When Ga2Al3PSb4 [R3m] (+4.5% shear strain between [0001] and [11-20]) is calculated with r2SCAN, the theoretical band gap E_g is 0.4 eV.
We ran PBEsol on SrGeN₂ [I-42d] and found that its theoretical band gap E_g is 2.6 eV.
We ran HSE06 on Rb₆OTe₂ [P-3m1] and found that its theoretical band gap E_g is 2.5 eV.
When Pt₃Ga intermetallic [Pm-3m] (in the Pt₃Sn lattice) is calculated with SCAN, the theoretical band gap E_g is 0.0 eV.
We ran CAM-B3LYP on C₄N₆ [Cmce] (at a pressure of 2 GPa) and found that its theoretical band gap E_g is 6.2 eV.
When Al2Se2Te [I41md] (-4.5% uniaxial strain along [100]) is calculated with HSE06, the theoretical band gap E_g is 3.1 eV.
We ran HSE06 on Ca2Ta2O7 [Fd-3m] and found that its theoretical band gap E_g is 3.8 eV.
When ScTi₂Co₃ intermetallic [P4/mmm] is calculated with PBEsol, the theoretical band gap E_g is 0.0 eV.
When Ga3BP4 [R3m] (-1% uniaxial strain along [0001]) is calculated with evGW@r²SCAN, the theoretical band gap E_g is 1.7 eV.
When Rh₂Al₂Sn intermetallic [P-3m1] (in the Rh₂In₂Sn lattice) is calculated with PBEsol, the theoretical band gap E_g is 0.0 eV.
In the lab, CuAlS2 (I-42d) shows a band gap of 3.55 eV (as the free exciton's energy, at 10 or 77 K, by photoluminescence, on a single crystal). When copper aluminum sulfide (CuAlS₂) [P6₃/mmc] (+1.2% [11-20] uniaxial strain) is calculated with r²SCANh, the theoretical band gap E_g is 2.4 eV.
When SnZn₃SeTe₃ [P4/mmm] is calculated with HSE06, the theoretical band gap E_g is 0.0 eV.